First-principles data

hexagonal close-packed ruthenium
functional: r²SCAN
electronic DOS in a window of about ±0.2 eV centered on the Fermi energy: 0.736 states/eV per atom
⟨v_F⟩: 7.285 10⁵ m/s

SnSi4C2Ge3 [Cm], neutral vacancy on the silicon sublattice (V_{Si}) (site 3 of 4), pure-element reservoirs, 30-atom supercell
functional: PBEsol
ΔE_f: 2.69 eV

ordered Ge0.6Si0.4 [R-3m], neutral vacancy on the germanium sublattice (V_{Ge}) (next to 4 Si), 30-atom supercell, Ge-rich conditions
functional: PET-OMat-S (machine-learned potential)
ΔE_f: 3.44 eV

ordered Sn0.125Si0.875 [P-43m], boron-on-silicon substitution (B_{Si}) (next to 4 Si), 1 out of 28
functional: r2SCAN+rVV10+SOC
remark: doubtful: it includes the strain energy of another functional's geometry
substitutional energy: 0.78 eV

InGa2Al2P5 [Imm2], (100) surface plane, 3.9 Å thin film
functional: LDA
ionization potential (IP): 5.62 eV

PtIr2Au3 [P4mm]
functional: r²SCAN
remark: doubtful: it includes the strain energy of another functional's geometry
ΔE_f: 0.10 eV/atom

LaYTa2O8 [P2], neutral antisite lanthanum on the tantalum sublattice (La_{Ta}) (site 2 of 2), supercell size: 24 atoms
functional: PBEsol
average outward displacement of the defect's nearest neighbors: 0.284 Å
largest host-atom relaxation distance: 0.533 Å

GaHg [P213], (001) surface, 11.4 Å film
functional: LDA
theoretical band-gap energy: 0.00 eV

Al3N2P [Imm2], (100) surface, 10.0 Å film
functional: LAK
remark: doubtful: it includes the strain energy of another functional's geometry
E_surf: 1.17 J/m^2

SiAs (silicon arsenide), two-dimensional (2D) nanosheet
functional: HSE06@PBE
EA: 3.43 eV

In3Al2P5 [Imm2], neutral Al vacancy, 30-atom cell, from the pure elements
functional: r²SCAN
remark: doubtful: it includes the strain energy of another functional's geometry
ΔE_f: 5.48 eV

In4GaAs2Bi3 [I-4m2]
functional: PBE
theoretical band-gap energy: 0.00 eV

Al4P3N [P-43m]
functional: PBEsol
theoretical band-gap energy: 0.44 eV

ordered Ge0.75Si0.25 [C2/m], neutral antisite silicon on the germanium sublattice (Si_{Ge}) (site 2 of 2), biaxial ε_∥ = +0.8% in (100) ({111} in cubic indices), 32 atoms/cell, Si-rich chemical potentials
functional: vdW-DF-cx
remark: doubtful: it includes the strain energy of another functional's geometry
ΔE_f: 0.05 eV

Ta3Ti [Fm-3m], neutral vacancy on the titanium sublattice (V_{Ti}), supercell size: 32 atoms
functional: PBE
average outward displacement of the defect's nearest neighbors: -0.168 Å
largest host-atom relaxation distance: 0.168 Å

YSc2In2N5 [Imm2], (010) surface plane, 6.9 Å thin film
functional: PBEsol0
theoretical smallest valence-to-conduction band gap at the same k-point: 2.450 eV

MoRu3 [P6_3/mmc], (0001) surface plane, 6.5 Å thin film
functional: PBE
electron work function: 4.81 eV

corundum-type indium oxide, (0001) surface plane, 9.7 Å thin film
functional: PBEsol
ionization potential (IP): 6.54 eV
measured: In2O3 (Ia-3): ionisation energy = 8.15 eV

ThOs2Si2 [I4/mmm], (100) surface plane, 6.3 Å thin film
functional: PBEsol
electron work function: 4.36 eV

lonsdaleite-type tin
functional: r²SCAN
electronic DOS in a window of about ±0.2 eV centered on the Fermi energy: 0.030 states/eV per atom

ordered Ta0.5Nb0.5C [P-3m1], (10-10) surface plane, 8.1 Å thin film
functional: PBE
electron work function: 4.72 eV

TiTaAl2 [Amm2]
functional: PBEsol
electronic DOS in a window of about ±0.4 eV centered on the Fermi energy: 0.661 states/eV per atom

MgCdGe2As4 [I-4]
functional: LDA
theoretical band-gap energy: 0.18 eV

ordered PbS0.5Se0.5 [R-3m], (11-20) surface plane, 8.5 Å thin film
functional: LDA (VWN)
theoretical band-gap energy: 1.08 eV
measured: bulk PbS0.5Se0.5 (alloy, Fm-3m): band gap = 0.33 eV (300 K)

Sr (strontium) [Im-3m], (311) surface plane, 5.1 Å thin film
functional: AM05
electron work function: 1.16 eV
measured: Sr (Fm-3m): work function = 2.74 eV (mean of literature values, surface cleanliness less certain)

Mg2Ge2C2SeS [Fmm2]
functional: PBEsol
electron band mass: 0.35 m_e

ordered W0.5Mo0.5 [Cmmm], (010) surface plane, 6.7 Å thin film
functional: RPBE
electron work function: 4.59 eV

ordered Zr0.75Ti1.25N [Amm2], neutral antisite titanium on the zirconium sublattice (Ti_{Zr}) (site 2 of 3), pure-element reservoirs, 24-atom supercell
functional: AM05
remark: doubtful: it includes the strain energy of another functional's geometry
ΔE_f: -0.02 eV

dhcp aluminum, (0001) surface plane, 7.1 Å thin film
functional: PBEsol+D3(BJ)
remark: doubtful
electron work function: 3.80 eV
measured: Al (phase not stated): work function = 4.25 eV (average of many determinations)

Sn2GeSiO8 [Cmm2], neutral antisite silicon on the germanium sublattice (Si_{Ge}), pure-element reservoirs, 48-atom supercell
functional: PBEsol
remark: doubtful
ΔE_f: -2.61 eV

ordered CdS0.2Te0.8 [R3m], (11-20) surface plane, 6.9 Å thin film
functional: SCAN
EA: 3.91 eV

PdSi [Pmmn], (001) surface, 20.0 Å film
functional: r2SCAN+rVV10
remark: doubtful: it includes the strain energy of another functional's geometry
E_surf: 1.37 J/m^2